First-principles data

We ran GGA-PBE on InGa3Sb3As (Amm2) (remark: doubtful) and found that its GH is 24.28 GPa, its Hill-averaged Young's modulus is 62.09 GPa, its ν_VRH is 0.278, its Vickers hardness (empirical model) is 3.667 GPa, its longitudinal wave velocity of the polycrystalline aggregate is 3.857 km/s and its aggregate shear-wave velocity VS is 2.137 km/s.

When cubic cadmium monosulfide (#216) is calculated with LDA, the volume per atom is 24.1 A^3/atom. When it is measured, the volume is 24.81 Å³/atom (diffraction).

When cubic Ga4AsN3 (#215) is calculated with GGA-PBE, the ΔH_mix relative to GaN (F-43m) and GaAs (F-43m) is 284.8 meV/atom.

When α-germanium is calculated with WC, the calculated HOMO-LUMO energy gap ΔEHL is 0.000 eV.

When cubic BaSrZrTiO6 (#216) is calculated with r²SCAN (remark: doubtful: it includes the strain energy of another functional's geometry), the ΔH_mix relative to Ba2ZrTiO6 (Fm-3m) and Sr2ZrTiO6 (Fm-3m) is 5.353 meV/atom.

When a Cd atom occupying a Ga lattice site in tetragonal InGaPAs (#115) (ε_biaxial = +1.5%, strain plane (001) in the ordered-cell basis, doping level 1/8) is calculated with GGA-PBE (remark: doubtful: it includes the strain energy of another functional's geometry), the substitution energy is 1.06 eV.

We ran SCAN on monoclinic Sc3AlN4(010) surface (#11) (7.7 Å slab) (remark: doubtful: it includes the strain energy of another functional's geometry) and found that its surface energy per unit area is 2.94 J/m².

We ran HSE06@PBE on tetragonal CdZnSe2 (#115) (+3% biaxial strain in the (001) plane) and found that its calculated widest band gap in the vicinity of the Fermi level is 1.697 eV and its calculated HOMO-LUMO energy gap ΔEHL is 1.697 eV. Experimentally, unstrained CdZnSe2 (alloy, F-43m) has a band gap of 2.1 eV (experimental value quoted from Adachi's 2009 compilation).